Computed values

Mo$_3$Se$_5$S (Cm)
functional: PBE+D3(BJ)
atomic volume: 19.3 Å³/atom

PbTaS$_2$ (P6$_3$/mmc)
functional: PBE
atomic volume: 22.3 Å³/atom

B1 LiCl
functional: LDA
atomic volume: 15.4 Å³/atom
experiment: volume = 17.00 Å³/atom (diffraction)

CrOCl (Pmmn)
functional: rev-vdW-DF2
atomic volume: 15.8 Å³/atom

Cu2Sb-type AlMnGe (P4/nmm)
functional: PBEsol
atomic volume: 14.5 Å³/atom
experiment: volume = 15.15 Å³/atom (diffraction)

Rb$_4$ClF$_3$ (Pm$\bar{3}$m)
functional: SevenNet-0 (machine-learned potential)
atomic volume: 28.0 Å³/atom

Se (P3121)
functional: LDA
atomic volume: 22.8 Å³/atom
experiment: volume = 26.10 Å³/atom (diffraction)

In2CS (R3m)
functional: MACE-MPA-0 (machine-learned potential)
atomic volume: 21.2 Å³/atom

Ge$_5$Si$_3$C$_2$ (R3m)
functional: MACE-MPA-0 (machine-learned potential)
atomic volume: 17.7 Å³/atom

FeNiB2 (Amm2)
functional: CHGNet 0.3.0 (machine-learned potential)
atomic volume: 8.0 Å³/atom

cinnabar HgTe
functional: PET-OMAD-S (machine-learned potential)
atomic volume: 29.9 Å³/atom
experiment: HgTe (F-43m): volume = 34.01 Å³/atom (diffraction)

Ca2N (R-3m)
functional: r²SCAN
atomic volume: 24.1 Å³/atom
experiment: volume = 24.02 Å³/atom (298 K, diffraction)